B1 aluminum arsenide / r2SCAN meta-GGA / density of states within about 0.2 eV of the Fermi level 0.346 states/eV per atom / mean Fermi velocity 7.540 10⁵ m/s
HgSbO2 (R-3m, rhombohedral) / r2SCAN meta-GGA (remark: doubtful: it includes the strain energy of another functional's geometry) / formation energy -0.73 eV/atom
Al2ScBiO6 (I-42m, tetragonal), 8 GPa / GGA-PBEsol / change in volume -3.564 %
SnInCu6 (P4/mmm, tetragonal), (001)-plane biaxial strain: -0.5% / PBE+D3(BJ) (remark: doubtful) / energy relative to the unstrained cell 0.385 meV/atom
L10 FeNi, (001)-plane biaxial strain: -0.5% / r2SCAN meta-GGA / volume 11.1 Å³/atom; vs measured: unstrained FeNi (P4/mmm): volume = 11.49 Å³/atom (diffraction)
SnGeSi4N8 (R3m) / PET-MAD-S 1.6 (machine-learned potential) / lowest optical phonon at the zone centre (negative if imaginary) 185.8 cm⁻¹
Al2Ti (I4/mmm, tetragonal) / RPBE / density of states at the Fermi level 0.517 states/eV per atom / mean Fermi velocity 5.134 10⁵ m/s
cubic K3Bi (Fm-3m), +2% uniaxial strain along [110] / GGA-PBEsol / lowest optical phonon at the zone centre (negative if imaginary) 50.21 cm⁻¹
Al3In3PAs5 (P3m1, trigonal), (0001)-plane biaxial strain: -3% / DFT-LDA / mean electron effective mass 0.06 m_e
AgO4I (I-42m, tetragonal), +2.4% (001) biaxial strain, out-of-plane dimension fixed / PBE+D3(BJ) / calculated band gap 0.27 eV; vs measured: unstrained AgO4I (I41/a): band gap = 1.69 eV (direct)
thallium monoselenide (TlSe) (Pm-3m, cubic) / PET-OMat-S (machine-learned potential) / volume 26.7 Å³/atom; vs measured: TlSe (I4/mcm): volume = 28.02 Å³/atom (diffraction)
Ti4CN3 (R-3m, rhombohedral), in the unit cell of Hf4CN3 / GGA-PBEsol / density of states within about 0.2 eV of the Fermi level 0.481 states/eV per atom